Computed values

| compound | space group | case | method | result | experiment |
|---|---|---|---|---|---|
| ScAgO2 | P63/mmc | at 12 GPa | Hartree-Fock | computed band gap 11.61 eV | ScAgO2 (R-3m) at ambient pressure: optical gap 3.8 eV (powder, diffuse reflectance) |
| hexagonal RbYS₂ | P6₃/mmc | - | HSE06 | computed band gap 3.34 eV | RbYS2 (R-3m): optical gap 4.04 eV (at room temperature, from photoluminescence excitation spectra, on an Eu-doped single crystal) |
| cubic MgZrIrIn | F4̄3m | +3% [110] uniaxial strain | HISS | computed band gap 1.12 eV | - |
| monoclinic SrTiO₃ | P2₁/m | - | r2SCAN | density 3.711 g/cm³; mean distance to the nearest neighbour 1.956 Å; lattice constant a 5.824 Å; lattice constant b 3.870 Å; lattice constant c 7.843 Å; β of the conventional cell 111.7 ° | SrTiO3 (Pm-3m): density 5.1 g/cm³ (synthetic, specific gravity) |